DFT results

crystal  symmetry  case  functional  remark  result  experimental value
SnNiNb  F$\bar{4}$3m  at 4.5 GPa  HSE12s  -  electronic density of states near the Fermi level (within about 0.2 eV) 0.700 states/eV per atom; average band velocity magnitude at E$_F$ 3.696 10⁵ m/s  -
Zr$_3$La  P$\bar{6}$m2  -  PET-OMat-S (machine-learned potential)  -  K$_0$ 62 GPa  -
Co$_2$TaAs$_2$  P$\bar{3}$m1  -  rSCAN  -  electronic density of states near the Fermi level (within about 0.2 eV) 0.596 states/eV per atom  -
CsLiS  P-6m2  -  MACE-MPA-0 (machine-learned potential)  -  elastic constant C$_{44}$ 11.78 GPa; VRH Poisson's ratio 0.238; longitudinal sound velocity v$_l$ (polycrystalline) 3.669 km/s; speed of sound (shear waves, polycrystal) 2.150 km/s; θ$_D$ from the mean sound velocity 233.6 K  -
ordered AlSb$_{0.6}$As$_{0.4}$  Cm  -  r2SCAN  -  average volume per atom 26.7 Å3/atom  -
Mg$_3$BeSe$_2$Te$_2$  Pmm2  -  SevenNet-l3i5 (machine-learned potential)  -  average volume per atom 27.8 Å3/atom  -
AlGa$_4$In$_2$P$_7$  Imm2  +2% uniaxial strain along [100]  HSE06  -  calculated smallest direct gap 1.862 eV  -
BaAg2Sn  R-3m  -  r2SCAN  -  electrical resistivity at 300 K 33.0 micro-ohm cm  -
SnZnCu$_2$S$_2$Te$_2$  Fmm2  at 8 GPa  N12  -  min. optical phonon freq. at Γ (imag. as negative) 35.05 cm⁻¹  -
Li$_2$Ca  Fd$\bar{3}$m  -  LDA  -  electronic density of states near the Fermi level (within about 0.2 eV) 0.854 states/eV per atom  -
La$_2$AsSe  P4/mmm  -  PET-OMAD-S (machine-learned potential)  -  elastic constant C$_{44}$ 5.99 GPa; VRH Poisson's ratio 0.377; longitudinal sound velocity v$_l$ (polycrystalline) 3.958 km/s; speed of sound (shear waves, polycrystal) 1.762 km/s; θ$_D$ from the mean sound velocity 194.4 K  -
antifluorite Li$_2$O  -  +4.5% uniaxial strain along [001], other dimensions held  BLYP  -  min. optical phonon freq. at Γ (imag. as negative) 374.6 cm⁻¹; mean electronic dielectric constant ε$_∞$ 2.782; direction-averaged n(0) 1.668; n$_e$ − n$_o$ -0.001  unstrained Li2O (Fm-3m): electronic permittivity = 2.68 (infrared reflectivity); unstrained Li2O (antifluorite (C1), Fm-3m): refractive index = 1.644 (at 589 nm)
Lu$_4$Te$_3$SeS$_3$  C2  -  r2SCAN  doubtful  electron effective mass m* 0.37 m0  -
Sr2Ir2AlSi  P4mm  -1.5% biaxial strain in the (001) plane  LDA  -  electronic density of states near the Fermi level (within about 0.2 eV) 0.517 states/eV per atom; energy difference ΔE with respect to the unstrained lattice 6.470 meV atom⁻¹; direction-averaged in-plane stress σ$_{ip}$ (positive for tension) -2.968 GPa  -
SnPb$_2$Mg$_2$S$_5$  R3m  at 1 GPa  PET-MAD-S 1.6 (machine-learned potential)  -  min. optical phonon freq. at Γ (imag. as negative) 37.12 cm⁻¹  -
hexagonal WC  P-6m2  +2.4% uniaxial strain along [0001]  WC  -  calculated band gap 0.00 eV  unstrained WC (P-6m2): band gap = 0 eV (a metal, no gap)
β-PbO2  P42/mnm  -  HSE06  -  calculated smallest direct gap 0.487 eV  -
LuKCs$_2$Cl$_6$  Fm$\bar{3}$m  -  r²SCAN0  -  calculated smallest direct gap 7.686 eV  -
ordered AlP$_{0.4}$As$_{0.6}$  C2  -  evGW@r²SCAN  -  calculated band gap 2.40 eV  -
ZnMo$_2$  P$\bar{3}$m1  -  r2SCAN  -  calculated band gap 0.00 eV  -
ordered RbCuSe$_{0.5}$Te$_{0.5}$  P$\bar{6}$m2  -  PET-MAD-S 1.6 (machine-learned potential)  -  average volume per atom 28.6 Å3/atom  -
Mg2ZnO3  P-6m2  +1% biaxial strain in the (0001) plane  PET-OMAD-S (machine-learned potential)  -  average volume per atom 11.3 Å3/atom  -
TeO$_2$  Fdd2  +2% uniaxial strain along [010], other dimensions held  WC  -  calculated band gap 3.07 eV  unstrained TeO2 (amorphous): optical gap = 3.37 eV
Sr$_4$GeSe$_5$  I4  on the lattice of Ca4GeSe5  r2SCAN  -  min. optical phonon freq. at Γ (imag. as negative) 66.10 cm⁻¹  -